Simulation summary

formula & space group & system & observed & functional & remark & result \\
\hline
tetragonal Hf$_{2}$InAlC & P4/mmm & - & - & DFT (LDA) & - & electronic density of states near the Fermi level (within about 0.2 eV) 0.568 states/eV per atom \\
TiMo5Sb2 & P-4m2 & - & - & MACE-MPA-0 (machine-learned potential) & - & volume per atom 16.6 Å³/atom \\
Cu4BP & P4/mmm & - & - & DFT-r2SCAN & - & product of resistivity and electron mean free path along the c direction 7.935 10⁻¹⁶ Ω m² \\
tetragonal Cd$_{4}$S$_{2}$SeTe & I$\bar{4}$2m & - & - & DFT-HSE06 & - & calculated minimum vertical band gap 1.564 eV \\
hexagonal Ba$_{2}$Ga$_{3}$Si & P6/mmm & ε$_{biax}$ = -3% in the (11$\bar{2}$0) plane & - & DFT-r2SCAN & - & lattice constant c 4.977 Å; mass per unit volume 5.349 g/cm³; mean nearest-neighbour distance 2.785 Å; min. Ba–1NN distance 3.463 Å; longest Ba bond length in the first coordination shell 3.553 Å; (11$\bar{2}$0) out-of-plane strain 1.238 % \\
Mg3VO4 & P2/c & -3.6% biaxial strain in the (100) plane & - & optB88-vdW & - & magnetic moment per atom 0.00 Bohr magnetons per atom \\
trigonal CaMg$_{2}$As$_{2}$ & P$\bar{3}$m1 & - & volume = 23.26 Å³/atom (diffraction) & DFT-r2SCAN & - & volume per atom 23.3 Å³/atom \\
monoclinic Mg$_{2}$Si$_{2}$PAs$_{3}$ & C2 & - & - & AM05 & doubtful: it includes the strain energy of another functional's geometry & E$_{f}$ -0.31 eV per atom \\
trigonal LuInW$_{2}$O$_{8}$ & P$\bar{3}$m1 & fixed ScInW$_{2}$O$_{8}$ cell & - & DFT-HSE06 & - & mean nearest-neighbour distance 1.894 Å; mean distance between the lutetium site and the 6 closest atoms 2.185 Å \\
rhombohedral Cd5SSeTe3 & R3m & - & - & DFT-r2SCAN & - & volume per atom 31.8 Å³/atom \\
cubic LiTiPtTl & F$\bar{4}$3m & - & - & DFT-PBEsol & - & low-frequency dielectric constant 31.8 \\
monoclinic Ga$_{2}$AlP$_{2}$As & Cm & - & - & DFT-r2SCAN & doubtful & m$_{e}$* 0.37 m_0 \\
rhombohedral In$_{4}$Se$_{3}$S & R3m & at 1 GPa & - & PET-MAD-S 1.6+D3(BJ) (machine-learned potential) & without LO-TO splitting & top zone-centre optical mode 281 1/cm \\
orthorhombic SrZnInGa$_{2}$ & Imm2 & - & - & DFT-PBEsol & - & lowest zone-centre optic mode frequency (negative when imaginary) 68.04 1/cm; total EPC strength λ 0.379; electron mean free path at 300 K 10.92 nm \\
MgCd2Zn3O6 & P3m1 & - & - & DFT-PBEsol & - & lowest zone-centre optic mode frequency (negative when imaginary) 27.08 1/cm \\
PbHg2ZnS4 & Pmm2 & - & - & PET-MAD-S 1.6+D3(BJ) (machine-learned potential) & doubtful: it relaxed to a cell whose proportions differ from the given one's by over 8% & Debye temperature Θ$_{D}$ from the average sound velocity 132.8 K \\
monoclinic Rb$_{2}$GaScO$_{4}$ & P2/m & - & - & MACE-MPA-0 (machine-learned potential) & - & volume per atom 14.5 Å³/atom \\
Bi2S2Te & I4/mmm & - & - & HISS & - & volume per atom 27.1 Å³/atom \\
monoclinic GaAlIn2As2PSb & Pm & - & - & DFT (LDA) & - & mixing energy relative to GaAl$_{3}$As$_{2}$PSb and GaIn$_{3}$As$_{2}$PSb in the Pm structure -5.098 meV atom⁻¹ \\
trigonal GaGe$_{5}$ & P$\bar{3}$m1 & - & - & DFT-PBEsol & - & product of resistivity and electron mean free path along the c direction 6.344 10⁻¹⁶ Ω m² \\
H2HgNCl & Pmma & +1% uniaxial strain along [010] & - & HSE06+D3 & - & volume per atom 15.2 Å³/atom \\
Nb4B2SnSb & P-6m2 & - & - & WC & - & volume per atom 16.1 Å³/atom \\
orthorhombic Cu$_{9}$SnRh$_{2}$ & Immm & - & - & DFT-r2SCAN & - & mass per unit volume 9.754 g/cm³; mean nearest-neighbour distance 2.541 Å; lattice parameter a 3.795 Å; b 7.363 Å; lattice constant c 10.92 Å; average distance between Sn and its 12 nearest neighbours 2.667 Å \\
HfPt2Au & I4/mmm & - & - & vdW-DF2 & - & volume per atom 18.5 Å³/atom \\